PdCoSi2 (P2_1), +3% uniaxial strain along [010] / PET-OMat-S (machine-learned potential) / average volume per atom 12.7 Å^3/atom
rhombohedral BiAlO3 (R3c), -2.25% biaxial strain in the (0001) plane, other dimensions held / PBEsol / m_e* 0.36 mₑ
TiPbO4 (Cmmm), +1.2% biaxial strain in the (001) plane / PBEsol / m_e* 0.28 mₑ
SiSn (Cm), +1.5% biaxial strain in the (001) plane / r2SCAN / energy difference ΔE with respect to the unstrained lattice 4.614 meV per atom / mean in-plane stress (negative in compression) 1.799 GPa
VWO4 (Pmn2_1), +3% biaxial strain in the (010) plane / PBE / average volume per atom 11.1 Å^3/atom
Hf2CSi (Pmmn) / rev-vdW-DF2 / calculated energy gap 0.00 eV
wurtzite GaN (P63mc), on the lattice of AlN / HSE06 / calculated energy gap 3.73 eV [lab value: unstrained GaN (hexagonal, P63mc): band gap = 3.36 eV (300 K)]
In4As3P (P-43m) / LDA / average volume per atom 27.0 Å^3/atom
alpha-TeVO4 (P21/c), +3% uniaxial strain along [100] / PBE / length of lattice vector a 5.276 angstrom / length of lattice vector b 4.981 angstrom / c-axis lattice parameter 12.72 angstrom / crystal density 5.038 g/cm³ / mean nearest-neighbour distance 1.862 angstrom / minimum distance from V to its nearest neighbors 1.713 angstrom [lab value: TeVO4 (beta, monoclinic, P21/c): a = 4.392, b = 13.515 Å (single crystal, 10 K, single-crystal neutron diffraction, on the paper's own axes)]
Ru7Pt3 (Amm2), -2.4% uniaxial strain along [001] / LDA / density of states N(E) averaged over approximately E_F ± 0.2 eV 1.008 states/eV per atom
fluorite-type strontium fluoride / GW (G₀W₀@PBE) / calculated energy gap 10.20 eV
CaSrO2 (R-3m), -1.2% uniaxial strain along [0001] / LDA / average volume per atom 14.6 Å^3/atom
Al2In2S5O (C2) / PBEsol / harmonic mean of the directional hole effective masses 1.063 mₑ
LuNbO4 (lutetium niobate) (P-4m2), at 12 GPa / PW91 / harmonic mean of the directional hole effective masses 1.313 mₑ
WRuP2 (Pmn21) / PBE / density of states N(E) averaged over approximately E_F ± 0.2 eV 0.610 states/eV per atom
ThOs2 (Fd-3m) / PET-OMat-S (machine-learned potential) / average volume per atom 19.3 Å^3/atom [lab value: volume = 19.13 Å³/atom (diffraction)]
Sn2LaRbO6 (I-42m) / HSE06@PBE / calculated lowest direct bandgap 3.138 eV
Ag4OS (P-43m) / r2SCAN / lowest optical phonon frequency at Γ (imaginary shown as negative) 23.06 cm⁻¹
Pd2Ni2SiGe3 (Pm), -1% biaxial strain in the (001) plane / PBE / density of states N(E) averaged over approximately E_F ± 0.2 eV 0.298 states/eV per atom
ZnCdMg2O4 (Pm) / r2SCAN / calculated energy gap 1.63 eV
TiSTe, nanosheet, -2% biaxial strain in its plane / SevenNet-l3i5 (machine-learned potential) (remark: without LO-TO splitting) / highest Γ-point phonon frequency 322 cm⁻¹
Cr4S3OBr4, nanosheet, +0.5% biaxial strain in its plane / HSE03 (remark: doubtful: the step to a band edge, which was taken from another method's bands, may not hold here) / ionization potential (IP) 6.87 eV
PdAs2O6 (palladium metaarsenate) (P-31m), on the lattice of NiAs2O6 / PET-OMat-S (machine-learned potential) / C44 65.74 GPa / ν (Hill average) 0.331 / longitudinal acoustic velocity (polycrystalline average) 7.000 km/s / transverse elastic wave velocity in the polycrystal 3.522 km/s / elastic-constant Debye temperature T_D 541.8 K
Sn2AuCu5 (Amm2), -0.5% biaxial strain in the (010) plane / PBEsol / average volume per atom 14.7 Å^3/atom
Al2PAs (R3m), +1.5% biaxial strain in the (0001) plane / PBEsol (remark: without LO-TO splitting) / highest Γ-point phonon frequency 412 cm⁻¹
Cu2Ag2Cl3Br (Pmm2) / MACE-MPA-0 (machine-learned potential) / average volume per atom 20.5 Å^3/atom
Li3Bi (P63/mmc), +1.6% uniaxial strain along [11-20] / LDA / energy difference ΔE with respect to the unstrained lattice 1.021 meV per atom / uniaxial tensile stress (negative in compression) 1.088 GPa
Ba4PbSn5O15 (P4/mmm) / MACE-MPA-0 (machine-learned potential) / C44 80.33 GPa / ν (Hill average) 0.248 / longitudinal acoustic velocity (polycrystalline average) 5.789 km/s / transverse elastic wave velocity in the polycrystal 3.353 km/s / elastic-constant Debye temperature T_D 454.1 K
PdPtSi (P-62m), -1.5% biaxial strain in the (0001) plane / PBE (remark: without LO-TO splitting) / highest Γ-point phonon frequency 390 cm⁻¹
TaSi4Ge5 (Cm) / PBE / enthalpy of formation 0.30 eV per atom
NbTaMo2 (Fm-3m) / PBEsol (remark: without LO-TO splitting) / highest Γ-point phonon frequency 251 cm⁻¹
CuPt-ordered In2PAs (R3m) / PBE+D3(BJ) / enthalpy of formation -0.20 eV per atom